Simulation summary

At the r²SCAN level, a (110)-oriented surface of zinc-blende gallium phosphide (7.8 Å film) shows a conduction band minimum below the vacuum level of 4.09 eV. Measurements on it find an electron affinity of 3.74 eV ((110) face, photoemission ionisation energy less the band gap).
At the GGA-PBE level, a (11-20)-oriented surface of trigonal Ge5Si2C (P3m1) (3.8 Å film) shows a conduction band minimum below the vacuum level of 4.16 eV.
At the HSE06@PBE level, a sheet of 3R-WS2 (R3m) (2 layers) (remark: doubtful) shows a conduction band minimum below the vacuum level of 3.52 eV.
According to LDA, a free-standing 2D crystal of hexagonal WSeTe (P63mc) (2 layers) (remark: doubtful) has a conduction band minimum below the vacuum level of 4.75 eV.
At the HSE06@PBE level, the (110) surface of zinc-blende AlP (F-43m) (3.9 Å film) shows a conduction band minimum below the vacuum level of 3.49 eV.
According to GGA-PBE, the (11-20) surface of MgCdZn2S4 (P3m1) (7.9 Å film) has a conduction band minimum below the vacuum level of 3.77 eV.
According to vdW-DF-C09, a (10-10)-oriented surface of rhombohedral Li6SbAs (R-3m) (6.5 Å film) has a conduction band minimum below the vacuum level of 2.61 eV.
At the HSEsol level, a (10-10)-oriented surface of 4H-zinc sulfide (10.0 Å film) shows a conduction band minimum below the vacuum level of 3.60 eV. Experimentally, ZnS (zincblende, F-43m) has an electron affinity of 3.9 eV.
According to HSE06@PBE, a free-standing 2D crystal of rhombohedral In2SeS (R3m) (1 layer) (remark: doubtful) has a conduction band minimum below the vacuum level of 4.28 eV.
According to HSE06@PBE, a (11-20)-oriented surface of trigonal AlIn2Sb3 (P3m1) (6.8 Å film) has a conduction band minimum below the vacuum level of 4.41 eV.
According to TPSS, a sheet of InSe (R3m) (1 layer) has a conduction band minimum below the vacuum level of 4.25 eV. When InSe (layered, R3m) is measured, the electron affinity is 4.45 eV (few layers).
According to HSE06@PBE, a sheet of Sn2Pt2S7Se (Cm) (2 layers) (remark: doubtful) has a conduction band minimum below the vacuum level of 4.80 eV.
At the LDA level, the (111) surface of antifluorite Li2Te (Fm-3m) (11.2 Å film) shows a conduction band minimum below the vacuum level of 1.76 eV.
At the HSE06@PBE level, the (110) surface of stishovite (SiO2) (P42/mnm) (5.9 Å film) shows a conduction band minimum below the vacuum level of 3.50 eV. When SiO2 (phase not stated) is measured, the electron affinity is 0.9 eV.
According to PW91, a free-standing 2D crystal of H3OCl has a conduction band minimum below the vacuum level of 2.12 eV.
According to r²SCAN, the (010) surface of Al5GaSb6 (Cm) (19.8 Å film) has a conduction band minimum below the vacuum level of 4.06 eV.
According to HSE03, the (001) surface of HfZrO4 (P21/c) (5.4 Å film) has a conduction band minimum below the vacuum level of 2.83 eV.
At the HSE03 level, a (11-20)-oriented surface of rhombohedral thallium bismuth selenide (R-3m) (8.6 Å film) shows a conduction band minimum below the vacuum level of 3.42 eV.
At the GGA-PBEsol level, a (110)-oriented surface of cubic NaKSe (F-43m) (7.7 Å film) shows a conduction band minimum below the vacuum level of 2.20 eV.
At the PBE0@PBE level, a free-standing 2D crystal of rhombohedral WSSe (R3m) (2 layers) (remark: doubtful) shows a conduction band minimum below the vacuum level of 2.68 eV.
According to MS2, the (010) surface of Si3GeC2 (Cc) (10.1 Å film) has a conduction band minimum below the vacuum level of 4.76 eV.
At the GGA-PBEsol level, a (010) film of HfO2 (about 8 Å thick, with Ti for the outermost Hf) shows a conduction band minimum below the vacuum level of 2.54 eV.
According to LDA, a (110)-oriented surface of NaCl-type strontium oxide (5.4 Å film) has a conduction band minimum below the vacuum level of 2.09 eV. As measured, SrO (Fm-3m) has an electron affinity of 1 eV.
According to GGA-PBE, a (010)-oriented surface of monoclinic In2ScYN4 (C2/m) (6.7 Å film) has a conduction band minimum below the vacuum level of 3.78 eV.